First-principles data

monoclinic AsSe [#14], +1% uniaxial strain along [010]; r2SCAN+D3(BJ); lattice constant a: 6.731 Å; lattice constant b: 13.99 Å; lattice constant c: 9.973 Å; density: 4.746 g/cm³; mean distance to the nearest neighbour: 2.386 Å; shortest distance from As to its first shell of neighbours: 2.380 Å; vs measured: AsSe (P21/c): a = 6.73 Å (single crystal, single-crystal X-ray diffraction, on the paper's own axes); unstrained AsSe (monoclinic, P21/c): density 4.811 g/cm³
tetragonal In₅P₂AsSb₂ [#119]; r2SCAN; lattice constant a: 4.394 Å; lattice constant c: 30.94 Å; density: 5.307 g/cm³; mean distance to the nearest neighbour: 2.666 Å
rhombohedral UAu₂Sn [#166]; PBEsol; lattice constant a: 4.915 Å; lattice constant c: 12.00 Å; density: 14.89 g/cm³; mean distance to the nearest neighbour: 2.992 Å; shortest distance from Au to its first shell of neighbours: 2.988 Å; longest distance from Au to its first shell of neighbours: 3.013 Å
cubic ScNi₄Cu [#216]; PBEsol; lattice constant a: 6.621 Å; density: 7.855 g/cm³; mean distance to the nearest neighbour: 2.468 Å
monoclinic In₃Al₅PAs₇ [#6]; r2SCAN; lattice constant a: 7.113 Å; lattice constant b: 4.108 Å; lattice constant c: 13.60 Å; density: 4.388 g/cm³; mean distance to the nearest neighbour: 2.470 Å; β of the conventional cell: 99.93 °
monoclinic Ni₇PtAl₄ [#6]; r2SCAN; lattice constant a: 5.028 Å; lattice constant b: 3.771 Å; lattice constant c: 7.406 Å; density: 8.443 g/cm³; mean distance to the nearest neighbour: 2.410 Å; β of the conventional cell: 90.62 °
orthorhombic Cs₂AuBi [#63], +1.5% biaxial strain in the (001) plane; HSE06; lattice constant a: 12.12 Å; lattice constant b: 8.230 Å; lattice constant c: 7.379 Å; density: 6.060 g/cm³; mean distance to the nearest neighbour: 3.251 Å; shortest distance from Bi to its first shell of neighbours: 2.749 Å
trigonal Ga₂Al₄AsBi₅ [#156]; PBEsol; lattice constant a: 4.413 Å; lattice constant c: 21.55 Å; density: 6.246 g/cm³; mean distance to the nearest neighbour: 2.670 Å; shortest distance from As to its first shell of neighbours: 2.476 Å; longest distance from As to its first shell of neighbours: 2.625 Å
orthorhombic ScHfNO₂ [#24], +2% biaxial strain in the (001) plane; HSE06; lattice constant a: 5.466 Å; lattice constant b: 5.784 Å; lattice constant c: 7.867 Å; density: 7.196 g/cm³; mean distance to the nearest neighbour: 2.093 Å; shortest distance from Hf to its first shell of neighbours: 2.058 Å
rhombohedral ZnMn₂SnO₆ [#146], spins ferromagnetic; r2SCAN; lattice constant a: 5.158 Å; lattice constant c: 14.02 Å; density: 6.015 g/cm³; mean distance to the nearest neighbour: 1.973 Å
tetragonal LaCu₂BiO₂Se₂ [#99]; PBEsol; lattice constant a: 3.964 Å; lattice constant c: 8.728 Å; density: 8.049 g/cm³; mean distance to the nearest neighbour: 2.397 Å
trigonal GePb₈C₃ [#156], -1% biaxial strain in the (0001) plane; r2SCAN+rVV10; lattice constant a: 3.585 Å; lattice constant c: 27.62 Å; density: 9.540 g/cm³; mean distance to the nearest neighbour: 2.437 Å; shortest distance from C to its first shell of neighbours: 1.850 Å; longest distance from C to its first shell of neighbours: 2.289 Å
tetragonal LiAgAl₂Se₄ [#121]; PBEsol; lattice constant a: 5.521 Å; lattice constant c: 12.23 Å; density: 4.318 g/cm³; mean distance to the nearest neighbour: 2.447 Å
Bi-IV, -0.75% biaxial strain in the (010) plane; PBEsol; lattice constant a: 11.25 Å; lattice constant b: 6.715 Å; lattice constant c: 6.488 Å; density: 11.33 g/cm³; mean distance to the nearest neighbour: 3.291 Å; shortest distance from Bi to its first shell of neighbours: 3.253 Å; vs measured: Bi (Cmce): a = 4.53, c = 4.87 Å (film, 1 layer, 295 K, STM, on the paper's own axes); unstrained Bi (R-3m): density 9750 kg/m³ (at STP)
trigonal Hf₃Zr₂TaN₆ [#156]; r2SCAN; lattice constant a: 3.123 Å; lattice constant c: 16.42 Å; density: 11.77 g/cm³; mean distance to the nearest neighbour: 2.242 Å
RuNiCu [Imm2], +1.6% uniaxial strain along [010]; r2SCAN; lattice constant a: 2.516 Å; lattice constant b: 3.695 Å; lattice constant c: 7.740 Å; density: 10.30 g/cm³; mean distance to the nearest neighbour: 2.516 Å; shortest distance from Cu to its first shell of neighbours: 2.516 Å
rhombohedral Ga₂Al₂BAs₅ [#160]; HSE06; lattice constant a: 3.896 Å; lattice constant c: 48.00 Å; density: 4.571 g/cm³; mean distance to the nearest neighbour: 2.335 Å; shortest distance from As to its first shell of neighbours: 2.065 Å; longest distance from As to its first shell of neighbours: 2.467 Å
monoclinic Co₂Pd₂Ni₃ [#8]; r2SCAN; lattice constant a: 8.098 Å; lattice constant b: 3.663 Å; lattice constant c: 5.727 Å; density: 10.01 g/cm³; mean distance to the nearest neighbour: 2.513 Å; β of the conventional cell: 98.38 °
rhombohedral Co₃Pt₂Ni₃ [#166]; r2SCAN; lattice constant a: 4.126 Å; lattice constant c: 20.00 Å; density: 12.55 g/cm³; mean distance to the nearest neighbour: 2.478 Å
Au2AgZn [P4/mmm]; r2SCAN; lattice constant a: 2.957 Å; lattice constant c: 7.565 Å; density: 14.24 g/cm³; mean distance to the nearest neighbour: 2.768 Å
monoclinic Ag₂HfSe₃ [#12]; r2SCAN; lattice constant a: 19.98 Å; lattice constant b: 3.931 Å; lattice constant c: 7.286 Å; density: 7.324 g/cm³; mean distance to the nearest neighbour: 2.587 Å; β of the conventional cell: 90.67 °
tetragonal CuCdGe₂As₄ [#82], +1.2% biaxial strain in the (001) plane; r2SCAN; lattice constant a: 5.832 Å; lattice constant c: 11.02 Å; density: 5.502 g/cm³; mean distance to the nearest neighbour: 2.434 Å; shortest distance from Ge to its first shell of neighbours: 2.451 Å; longest distance from Ge to its first shell of neighbours: 2.470 Å
monoclinic Si₂H₄O₂SSe [#7]; HSE06+D3; lattice constant a: 5.626 Å; lattice constant b: 6.282 Å; lattice constant c: 8.664 Å; density: 2.305 g/cm³; mean distance to the nearest neighbour: 1.585 Å; β of the conventional cell: 107.0 °
cubic Mg₆BiSbN [#216]; r2SCAN; lattice constant a: 8.936 Å; density: 4.566 g/cm³; mean distance to the nearest neighbour: 2.389 Å; shortest distance from Sb to its first shell of neighbours: 3.160 Å; longest distance from Sb to its first shell of neighbours: 3.160 Å
Rh5Pt4 [I4/mmm], +1.5% uniaxial strain along [110]; r2SCAN; lattice constant a: 8.250 Å; lattice constant c: 3.843 Å; density: 16.44 g/cm³; mean distance to the nearest neighbour: 2.704 Å; shortest distance from Rh to its first shell of neighbours: 2.676 Å; longest distance from Rh to its first shell of neighbours: 2.787 Å
monoclinic Ga₂AlSb₃ [#8]; r2SCAN; lattice constant a: 18.92 Å; lattice constant b: 4.355 Å; lattice constant c: 8.709 Å; density: 5.057 g/cm³; mean distance to the nearest neighbour: 2.660 Å; β of the conventional cell: 103.3 °
orthorhombic In₇Pb₅ [#25], +1.5% biaxial strain in the (001) plane; r2SCAN; lattice constant a: 3.391 Å; lattice constant b: 10.63 Å; lattice constant c: 9.604 Å; density: 8.821 g/cm³; mean distance to the nearest neighbour: 3.362 Å; shortest distance from In to its first shell of neighbours: 3.318 Å
delta′-NbN, +1.5% uniaxial strain along [11-20]; r2SCAN; lattice constant a: 2.970 Å; lattice constant c: 5.567 Å; density: 8.267 g/cm³; mean distance to the nearest neighbour: 2.205 Å; shortest distance from Nb to its first shell of neighbours: 2.205 Å; longest distance from Nb to its first shell of neighbours: 2.220 Å; vs measured: unstrained NbN (phase not stated): density 8.4 g/cm³ (298 K); unstrained NbN (δ', anti-NiAs type, P63/mmc): a = 2.968, c = 5.535 Å (nominal formula, NbNx)
trigonal Ba₃Mg₂Cu₂As₄ [#164], +1% uniaxial strain along [11-20]; HSE06; lattice constant a: 4.427 Å; lattice constant c: 16.84 Å; density: 5.128 g/cm³; mean distance to the nearest neighbour: 2.814 Å; shortest distance from Mg to its first shell of neighbours: 2.681 Å; longest distance from Mg to its first shell of neighbours: 2.709 Å
palmierite-type Ba₃Nb₂O₈ [#166], at 1.5 GPa; HSE06; lattice constant a: 6.033 Å; lattice constant c: 21.15 Å; density: 5.423 g/cm³; mean distance to the nearest neighbour: 2.014 Å; shortest distance from Nb to its first shell of neighbours: 1.822 Å; longest distance from Nb to its first shell of neighbours: 1.840 Å; vs measured: Ba3Nb2O8 (R-3m) at ambient pressure: a = 6.048, c = 21.289 Å (diffraction)
triclinic C₆H₁₂O₂ [#2]; HSE06+D3; lattice constant a: 4.624 Å; lattice constant b: 7.589 Å; lattice constant c: 9.927 Å; density: 1.149 g/cm³; mean distance to the nearest neighbour: 1.116 Å; vs measured: a = 4.727, b = 7.696, c = 10.139 Å (single crystal, 150 K, single-crystal X-ray diffraction, on the paper's own axes)
inverse Heusler Mn₂CoGe [#216]; PBEsol (remark: doubtful); lattice constant a: 5.648 Å; density: 8.900 g/cm³; mean distance to the nearest neighbour: 2.446 Å; shortest distance from Co to its first shell of neighbours: 2.446 Å; longest distance from Co to its first shell of neighbours: 2.446 Å; vs measured: a = 5.8 Å (polycrystal, powder XRD)